First-principles data

(100)-oriented anatase-type ZrO2 surface, 4.0-Å-thick slab | GGA-PBE | electron affinity (EA) 3.07 eV [measured: ZrO2 (phase not stated): electron affinity 2.4 eV]
tantalum titanium silicide (TaTi3Si4) (Pmmm), As-for-Si substitution (site 1 of 2), 1 of 16 replaced | GGA-PBEsol | lattice parameter a 3.556 angstrom | lattice parameter b 4.406 angstrom | cell length c 7.485 angstrom | average distance from the dopant site to its 12 nearest neighbors 2.821 angstrom | change in cell volume per atom 1.271 %
(001)-oriented B20 NiSi surface, 11.2-Å-thick slab | DFT-LDA (remark: doubtful: it includes the strain energy of another functional's geometry) | surface energy per unit area 1.16 J/m2
TaWSi4 (Cmmm), (010) surface, 4.0 Å film | optB86b-vdW | density of electronic states g(E) within roughly 0.2 eV on either side of the Fermi level 1.098 states/eV per atom
(010)-oriented In2GaP2As surface (Imm2), 12.3-Å-thick slab | HSE06@PBE | ionisation energy 5.33 eV
thallium yttrium sulfide (TlYS2) (R-3m), (11-20) surface plane, 4.0-Å-thick slab | r2SCAN meta-GGA | mean NN distance 2.705 angstrom | film thickness measured between the outermost atomic centers 2.022 angstrom | minimum nearest-neighbour distance 2.591 angstrom
(110)-oriented Na2ClF surface (P4/mmm), 10.6-Å-thick slab | GGA-PBE | ionisation energy 6.75 eV
hafnium vanadium carbide (Hf2VC3) (P2/m), Sc-for-Hf substitution (site 2 of 3), 12.5% Sc-doped | GGA-PBE | density of electronic states g(E) within roughly 0.4 eV on either side of the Fermi level 0.326 states/eV per atom
ordered CuIn0.5Al0.5O2 (P2/m), neutral Cu vacancy (site 1 of 2), pure-element reservoirs, 32-atom supercell | vdW-DF | defect formation enthalpy ΔH_f 1.05 eV
stishovite (SiO2) (P42/mnm), (110) surface, 11.8 Å film | HSE06@PBE | calculated band gap 6.02 eV [measured: bulk SiO2 (P42/mnm): optical gap 8.75 eV (single crystal, 290 K, optical absorption threshold)]
(11-20)-oriented CaBe2CS surface (P3m1), 3.4-Å-thick slab | GGA-PBE | ionisation energy 2.85 eV
(111)-oriented vacancy-ordered double perovskite Rb2SnBr6 surface, 19.1-Å-thick slab | DFT-LDA | calculated band gap 1.27 eV
rubidium samarium telluride (RbSmTe2) (R-3m), (11-20) surface plane, 4.6-Å-thick slab | GGA-PBEsol | magnetization M 1.25 μ_B/atom
ordered MgS0.5Se0.5 (R-3m), neutral interstitial Mg, 28-atom simulation cell | r2SCAN meta-GGA (remark: doubtful) | calculated E_LUMO − E_HOMO 0.214 eV
β-Ge3N4 (P63/m), (0001) surface, 6.2 Å film | HSE06@PBE | calculated direct gap E_g,dir 2.189 eV
(10-10)-oriented intermetallic BiPd surface (P6_3/mmc), 3.7-Å-thick slab | GGA-PBEsol | density of electronic states g(E) within roughly 0.2 eV on either side of the Fermi level 0.716 states/eV per atom
rutile VO2 (P42/mnm), (100) surface, 11.5 Å film | GGA-PBE | WF 5.78 eV [measured: VO2 (P21/c): work function 4.81 eV]
AlP, (110) film, about 12 Å thick, with N for the outermost P | GGA-PBEsol | electron affinity (EA) 4.28 eV
Sc4InN5 (R-3m), neutral N vacancy (site 2 of 3), 30-atom cell, from the pure elements | r²SCAN+rVV10 (remark: doubtful: it includes the strain energy of another functional's geometry) | defect formation enthalpy ΔH_f 2.71 eV
(110)-oriented zinc-blende GaSb surface, 4.3-Å-thick slab | WC (remark: doubtful: it includes the strain energy of another functional's geometry) | surface energy per unit area 0.47 J/m2
ordered In0.4Ga0.6As0.8Sb0.2 (R3m) | PET-OMAD-S (machine-learned potential) | cell volume per atom 26.1 Å³/atom
cesium osmium oxide (CsOs2O6) (I4_1/amd), neutral Os vacancy, pure-element reservoirs, 36-atom supercell | GGA-PBEsol (remark: doubtful) | defect formation enthalpy ΔH_f 4.21 eV
ThOSe (P4/nmm) | r2SCAN meta-GGA (remark: doubtful) | average ε_∞ 7.527 | directionally averaged long-wavelength refractive index 2.744
ordered Cs0.75Rb0.25Br0.5I0.5 (R-3m) | HSE06@PBE | calculated band gap 4.84 eV